Calculated properties

Formula, Space group, Theory, Theoretical band gap Eg [eV], observed
LiCsTe, Pnma, HSE06, 3.07, -
ZrTaSi, Imma, LDA, 0.00, -
rhombohedral GeSe, R3m, HSE06, 0.46, "GeSe (Pnma): band gap 1.13 eV (single crystal, room-temperature absorption)"
MnCN₂, R-3m, revPBE0, 4.43, "band gap 3.4 eV (powder, 295 K, N K-edge X-ray emission and absorption)"